First-principles data

MnP-type nickel monosilicide (Pnma, No. 62)
functional: PBEsol
a-axis lattice constant: 5.082 Å
lattice constant b: 3.376 Å
c: 5.506 Å
theoretical density: 6.103 g cm⁻³
mean nearest-neighbour (NN) spacing: 2.264 Å
shortest Si–neighbor distance in the first coordination shell: 2.264 Å
experimental value: a = 5.178, b = 3.331 Å (orthorhombic Pnma, Pnma setting, powder XRD, on the paper's own axes), density = 5.97 g/cm³ (orthorhombic, calculated from X-ray lattice constants)

Ba$_{3}$Eu$_{2}$Nb$_{4}$O$_{15}$ (P-3m1, No. 164)
functional: PBE+U
a-axis lattice constant: 5.812 Å
c: 11.89 Å

Ag$_{2}$NiSn (Pm, No. 6)
functional: PBEsol
a-axis lattice constant: 5.194 Å
lattice constant b: 4.446 Å
c: 5.652 Å
theoretical density: 10.00 g cm⁻³
mean nearest-neighbour (NN) spacing: 2.688 Å
lattice angle β of the conventional cell: 90.30 degrees

MoP (P-6m2), -2.4% uniaxial strain along [0001]
functional: LDA
a-axis lattice constant: 3.224 Å
c: 3.085 Å
theoretical density: 7.587 g cm⁻³
mean nearest-neighbour (NN) spacing: 2.418 Å
shortest P–neighbor distance in the first coordination shell: 2.418 Å
maximum distance from P to its first-shell neighbors: 2.418 Å
experimental value: unstrained MoP (WC type, P-6m2): a = 3.23, c = 3.2 Å; unstrained MoP (hexagonal, P-6m2): density = 7.34 g/cm³ (298 K)

SiO2 (Pna21), +1.5% uniaxial strain along [001]
functional: PBE
a-axis lattice constant: 5.126 Å
lattice constant b: 7.135 Å
c: 5.173 Å
theoretical density: 2.109 g cm⁻³
mean nearest-neighbour (NN) spacing: 1.625 Å
shortest O–neighbor distance in the first coordination shell: 1.624 Å
experimental value: unstrained SiO2 (amorphous, fused quartz fiber): density = 2.2 g/cm³

MgZnO$_{2}$ (C2/m, No. 12)
functional: PBE
a-axis lattice constant: 13.22 Å
lattice constant b: 3.043 Å
c: 6.065 Å
theoretical density: 5.106 g cm⁻³
mean nearest-neighbour (NN) spacing: 2.129 Å
lattice angle β of the conventional cell: 103.3 degrees

RuCoIrPtSi$_{8}$ (Pmm2, No. 25)
functional: PBEsol
a-axis lattice constant: 3.854 Å
lattice constant b: 5.937 Å
c: 7.600 Å
theoretical density: 7.372 g cm⁻³
mean nearest-neighbour (NN) spacing: 2.359 Å
shortest Pt–neighbor distance in the first coordination shell: 2.490 Å

AgBiPCl (Pmn2$_{1}$, No. 31), -0.75% strain applied along the [100] axis
functional: PBE+D3(BJ)
a-axis lattice constant: 4.037 Å
lattice constant b: 10.70 Å
c: 4.277 Å
theoretical density: 6.887 g cm⁻³
mean nearest-neighbour (NN) spacing: 2.553 Å
shortest Bi–neighbor distance in the first coordination shell: 2.710 Å

LiPbN (P42/mmc), at 6 GPa
functional: PBE
a-axis lattice constant: 3.730 Å
c: 6.843 Å
theoretical density: 7.959 g cm⁻³
mean nearest-neighbour (NN) spacing: 2.087 Å
shortest Pb–neighbor distance in the first coordination shell: 2.531 Å
maximum distance from Pb to its first-shell neighbors: 2.531 Å

NbMoCN (P3m1, No. 156), P3m1 atomic arrangement with 25% mixed pairs
functional: PBE
a-axis lattice constant: 2.965 Å
c: 5.527 Å
theoretical density: 8.479 g cm⁻³
mean nearest-neighbour (NN) spacing: 2.178 Å

Bi$_{2}$RuFeO$_{6}$ (R3, No. 146), (0001) in-plane biaxial strain of -1%
functional: PBEsol
a-axis lattice constant: 5.562 Å
c: 13.56 Å
theoretical density: 9.203 g cm⁻³
mean nearest-neighbour (NN) spacing: 2.061 Å
shortest Bi–neighbor distance in the first coordination shell: 2.331 Å
maximum distance from Bi to its first-shell neighbors: 2.408 Å

Lu2Pt8GaSb (R3m), at 5 GPa
functional: PBEsol
a-axis lattice constant: 5.244 Å
c: 25.88 Å
theoretical density: 16.99 g cm⁻³
mean nearest-neighbour (NN) spacing: 2.712 Å
shortest Ga–neighbor distance in the first coordination shell: 2.758 Å
maximum distance from Ga to its first-shell neighbors: 2.758 Å